DFT results

NaYF2I2 (R3m); r2SCAN+rVV10+SOC (remark: doubtful: it includes the strain energy of another functional's geometry); E_form: -2.67 eV atom⁻¹
Sr2IrO2S2 (Imm2); MACE-MPA-0 (machine-learned potential); E_form: -1.53 eV atom⁻¹
InSb (P4/mmm); DFT-PBE; E_form: 0.06 eV atom⁻¹; vs experimental value: InSb (F-43m): formation enthalpy -34.1 kJ/mol, or -0.1767 eV/atom (298 K, tin solution calorimetry)
PbRu2ZrO6 (P4/mmm); DFT-PBEsol; E_form: -1.26 eV atom⁻¹
RuIr (P-3m1); DFT-PBE (remark: doubtful: it includes the strain energy of another functional's geometry); E_form: -0.01 eV atom⁻¹
MnPd4 (I4/mmm); PET-OMat-S (machine-learned potential); E_form: -0.14 eV atom⁻¹
KAgMnO2 (Ama2); PBE+U; E_form: -1.26 eV atom⁻¹
Zr2CN (R-3m); MACE-MPA-0 (machine-learned potential); E_form: -1.35 eV atom⁻¹
LiTi2Ni6O13 (R-3); PBE+U; E_form: -1.70 eV atom⁻¹
RbCu4S3 (P4/mmm); DFT-PBE; E_form: -0.48 eV atom⁻¹
ordered Ge1.5Si1.5C (R3m); DFT-PBE; E_form: 0.45 eV atom⁻¹
Sr2HfTiO6 (P4/mmm); DFT-r2SCAN (remark: doubtful); E_form: -3.59 eV atom⁻¹
HgGeI4, sheet; DFT-PBEsol; E_form: -0.51 eV atom⁻¹
Ru2Rh (Immm); SevenNet-l3i5 (machine-learned potential); E_form: 0.06 eV atom⁻¹
Cr2CN (R-3m), spins ferromagnetic; DFT-PBEsol (remark: doubtful: it includes the strain energy of another functional's geometry); E_form: -0.20 eV atom⁻¹
Cu3Zn2Al5 (Cm); PET-OMAD-S (machine-learned potential); E_form: -0.08 eV atom⁻¹
BaSrTi2O6 (P4/mmm); MACE-MPA-0+D3(BJ) (machine-learned potential); E_form: -3.35 eV atom⁻¹
Ta2WC3 (C2/m); r2SCAN+SOC (remark: doubtful: it includes the strain energy of another functional's geometry); E_form: -0.40 eV atom⁻¹
rock-salt HgTe; DFT-r2SCAN (remark: doubtful: it includes the strain energy of another functional's geometry); E_form: -0.03 eV atom⁻¹; vs experimental value: HgTe (F-43m): formation enthalpy -33.9 kJ/mol (298 K)
ordered Hf0.5Ti0.5S2 (Cmmm); DFT-r2SCAN; E_form: -1.54 eV atom⁻¹
VRu3B4 (P63/m); DFT-PBE; E_form: -0.26 eV atom⁻¹
ScGa2N3 (Imm2); MACE-MPA-0+D3(BJ) (machine-learned potential); E_form: -0.94 eV atom⁻¹
ordered In0.5Ga0.5Bi (P4/mmm); SevenNet-0 (machine-learned potential); E_form: 0.05 eV atom⁻¹
AuAlO3 (C2/c); SevenNet-l3i5 (machine-learned potential); E_form: -1.30 eV atom⁻¹